When rhombohedral Co5Al2 [R-3m, no. 166] is calculated with SevenNet-0 (machine-learned potential), the volume per atom is 11.4 A^3/atom.
We ran PBEsol on orthorhombic CsAuZnTe2 [Cmme, no. 67] and found that its volume per atom is 33.3 A^3/atom.
When monoclinic Sn4S5Se3 [Pm, no. 6] is calculated with r2SCAN+D3(BJ)-ATM+SOC, the volume per atom is 24.5 A^3/atom.
When rhombohedral In2Ga3NAs4 [R3m, no. 160] (+3% biaxial strain in the (0001) plane) is calculated with HSE06, the volume per atom is 23.4 A^3/atom.
When hexagonal Pt2B [P63/mmc, no. 194] (+0.75% biaxial strain in the (0001) plane) is calculated with HISS+SOC, the volume per atom is 12.6 A^3/atom.
We ran r2SCAN on CSi13 [R3m] and found that its volume per atom is 18.8 A^3/atom.
We ran r2SCAN+D3(BJ) on AgAlTe2 [I-42d] (-1.6% biaxial strain in the (110) plane) and found that its volume per atom is 29.7 A^3/atom. Measurements on unstrained AgAlTe2 (I-42d) find a volume of 29.31 Å³/atom (diffraction).
We ran r2SCAN on orthorhombic Ag3Au5 [Amm2, no. 38] and found that its volume per atom is 17.5 A^3/atom.
We ran PBEsol on rhombohedral Cd2ScIn3O8 [R-3m, no. 166] and found that its volume per atom is 13.6 A^3/atom.
When orthorhombic SnGe4Si [Imm2, no. 44] (at 3 GPa) is calculated with HSE06, the volume per atom is 23.3 A^3/atom.
We ran PBEsol on cubic RuRhAl2 [Fm-3m, no. 225] and found that its volume per atom is 13.1 A^3/atom.
When tetragonal BaSrCa2P2O [I4mm, no. 107] (+0.5% uniaxial strain along [001]) is calculated with MACE-MPA-0 (machine-learned potential), the volume per atom is 25.0 A^3/atom.
We ran PET-OMAD-S+D3(BJ) (machine-learned potential) on orthorhombic Bi2O2S [Pnnm, no. 58] (at 8 GPa) and found that its volume per atom is 15.7 A^3/atom.
When trigonal Au2SnSTe2 [P3m1, no. 156] is calculated with r2SCAN, the volume per atom is 23.9 A^3/atom.
When hexagonal CaPdAs [P-6m2, no. 187] is calculated with r2SCAN, the volume per atom is 21.3 A^3/atom.
When w-BN [P63mc, no. 186] (+1.2% uniaxial strain along [1-100]) is calculated with GFN1-xTB (tight binding), the volume per atom is 6.0 A^3/atom. Experiment gives unstrained BN (F-43m) a volume of 5.91 Å³/atom (diffraction).
When BaRu2BP [I4mm] is calculated with SevenNet-l3i5 (machine-learned potential), the volume per atom is 19.1 A^3/atom.
When tetragonal SrO [P42/mnm, no. 136] is calculated with PBEsol, the volume per atom is 22.1 A^3/atom. In the lab, SrO (Fm-3m) shows a volume of 17.01 Å³/atom (diffraction).
We ran SCAN+rVV10 on rhombohedral ZrNbAl3Ga [R3m, no. 160] and found that its volume per atom is 16.2 A^3/atom.
We ran TPSS on tetragonal K2ClBr [P4/mmm, no. 123] and found that its volume per atom is 35.9 A^3/atom.
When monoclinic Lu3H3I2ClBr3 [Cm, no. 8] is calculated with HSE06+D3(BJ), the volume per atom is 21.5 A^3/atom.
We ran OFR2 on W2TaAl3 [Cmmm] and found that its volume per atom is 15.5 A^3/atom.
When Ta7NbPt4 [I4mm] is calculated with PBEsol, the volume per atom is 16.8 A^3/atom.
We ran r2SCAN on monoclinic GeSiCSn [Cc, no. 9] (at 5 GPa) and found that its volume per atom is 17.1 A^3/atom.